First-principles data

LiNbO3-type ZnTiO3; PBEsol+U (remark: doubtful: it includes the strain energy of another functional's geometry); energy relative to the R-3 order with 25% unlike pairs 16.77 meV/atom
Sb3TeS2 [P-3m1]; rev-vdW-DF2; volume 27.7 Å³/atom
Ba2MgS2Br2 [No. 139], (001) in-plane biaxial strain of +3.6%; DFT (r2SCAN); volume 30.8 Å³/atom
Rb3TaSe4 [No. 217]; PET-OMat-S (machine-learned potential); formation energy -1.12 eV/atom
NiAgCu2Al6 [P3m1]; DFT (LDA); density of states within about 0.2 eV of the Fermi level 0.280 states/eV per atom
ZnAl5 [No. 65]; SevenNet-0 (machine-learned potential); volume 16.3 Å³/atom
Ge4SnSTe2Se2 [No. 12]; DFT (r2SCAN); mean distance from the Ge site to its 6 nearest neighbours 2.932 Å
CaPdGa [No. 14], (100) in-plane biaxial strain of +3%; hybrid DFT (HSE06); density of states within about 0.4 eV of the Fermi level 0.304 states/eV per atom
α-Pt2Si, +1% uniaxial strain parallel to [110]; DFT (r2SCAN); lattice constant a 3.962 Å; lattice constant c 5.932 Å; density 14.92 g/cm³; mean distance to the nearest neighbour 2.474 Å; shortest distance from Si to its first shell of neighbours 2.474 Å; longest distance from Si to its first shell of neighbours 2.474 Å [observed: unstrained Pt2Si (α, ZrH2 type, I4/mmm): a = 3.933, c = 5.91 Å (at 34 at.% Si), density 15.196 g/cm³ (at 34 at.% Si, X-ray density)]
Hg2MgTe3 [No. 164]; BEEF-vdW; density of states within about 0.2 eV of the Fermi level 0.652 states/eV per atom
Ca2AuGe2 [C2/m]; DFT-PBEsol; formation energy -0.73 eV/atom
La2Y2PtCu3 [No. 25], Pmm2 chemical order, 50% hetero-pairs; hybrid DFT (HSE06); density of states within about 0.4 eV of the Fermi level 0.682 states/eV per atom
V2W4C3N3 [No. 156]; DFT-PBEsol; bulk modulus 375 GPa
NbB [No. 62]; DFT (LDA) (remark: doubtful: it includes the strain energy of another functional's geometry); formation energy -0.82 eV/atom
Rb2LiAuH6 [No. 139], +0.5% uniaxial strain parallel to [100]; DFT (r2SCAN) (remark: doubtful: two programs disagree under PBEsol); electron effective mass 0.96 m_e
N2O [No. 62]; PET-MAD-S 1.6+D3(BJ) (machine-learned potential); volume 15.6 Å³/atom
LaYO3 [No. 221]; HLE17; reflectance at 589 nm 15.69 %; refractive index at 589 nm 1.861; extinction coefficient at 589 nm 0.803; refractive index at 193 nm 1.794; extinction coefficient at 193 nm 1.262
BeO [No. 136], (001) in-plane biaxial strain of +1%; DFT-PBEsol; energy relative to the unstrained cell 1.646 meV/atom; mean in-plane stress, positive in tension 4.022 GPa
Zr4NbC3N2 [No. 166]; DFT-PBEsol; formation energy -1.33 eV/atom
Ga2SiSe [No. 122]; DFT-PBEsol (remark: doubtful); mean electronic relative permittivity 13.30; long-wavelength refractive index (mean over directions) 3.647
SrAu2 [No. 191]; WC (remark: doubtful: it includes the strain energy of another functional's geometry); formation energy -0.70 eV/atom
C16H10HgN4O2 [P-1]; r2SCAN+D3(BJ); lattice constant a 4.586 Å; lattice constant b 7.315 Å; lattice constant c 10.72 Å; density 2.421 g/cm³; mean distance to the nearest neighbour 1.197 Å; shortest distance from Hg to its first shell of neighbours 2.054 Å [observed: a = 4.555, b = 7.537, c = 10.635 Å (single crystal, 85 K, single-crystal X-ray diffraction, on the paper's own axes)]
Sc6Cu2Ga3Sn [No. 107]; hybrid DFT (HSE06); theoretical band gap 0.00 eV
HfV6P4 [No. 187]; vdW-DF3-opt1; volume 13.3 Å³/atom
BaSrCa2As2O [I4mm]; DFT-PBEsol; hole mass (harmonic mean over directions) 0.243 m_e
CuSn2Zn3O6 [No. 99]; PBEsol+D3(BJ); density of states within about 0.4 eV of the Fermi level 0.299 states/eV per atom
PdPbF6 [No. 166]; DFT (r2SCAN); bulk modulus 70 GPa
Ag2Cu7 [No. 71]; MACE-MPA-0 (machine-learned potential); bulk modulus 112 GPa
Ta2Co2SiGe [Pm]; HISS; theoretical band gap 0.00 eV
Pd3Co [No. 194], (0001) in-plane biaxial strain of -0.75%; DFT-PBEsol; volume 13.6 Å³/atom
TiMo5Ir2 [No. 115], +4.5% uniaxial strain parallel to [100]; vdW-DF-C09; density of states within about 0.2 eV of the Fermi level 1.089 states/eV per atom
Sn3Si2C3 [Fmm2]; MACE-MPA-0 (machine-learned potential) (remark: without LO-TO splitting); highest zone-center phonon 717 cm-1